According to DFT (PBEsol), NaAg₄Sb₂ [R3̄m] (-1.5% uniaxial strain along [1-100]) has a DOS within ~0.2 eV of EF of 0.283 states/eV per atom, an energy relative to the unstrained structure of 0.750 meV per atom and a uniaxial normal stress (compression negative) of -0.775 GPa.

According to DFT (PBEsol), CuPt-ordered GaInSb₂ has an average volume per atom of 31.4 Å^3/atom.

At the MACE-MPA-0 (machine-learned potential) level, SiGe [Pmma] (+1.2% biaxial strain in the (100) plane) shows a lowest ω_opt(Γ) (< 0 if imaginary) of 105.9 cm^-1.

At the PBE+U level, Gd₃GaSb₃ [Cmce] shows a max. atomic spin moment ms of 6.970 μB.

According to DFT (LDA), alpha-Bi₂SeO₅ (-4.5% biaxial strain in the (100) plane, other dimensions held) has an electron band mass of 0.73 m0.

At the DFT (PBEsol) level, a nanosheet of chromium(III) oxychloride (CrOCl) shows a VBM depth below vacuum of 5.53 eV.

At the SevenNet-0 (machine-learned potential) level, Cd₂Bi [P6₃/mmc] shows an average volume per atom of 27.2 Å^3/atom.

According to MACE-MPA-0 (machine-learned potential), B1 hafnium nitride has an average volume per atom of 11.6 Å^3/atom. In experiments on it, the volume is 11.53 Å³/atom (diffraction).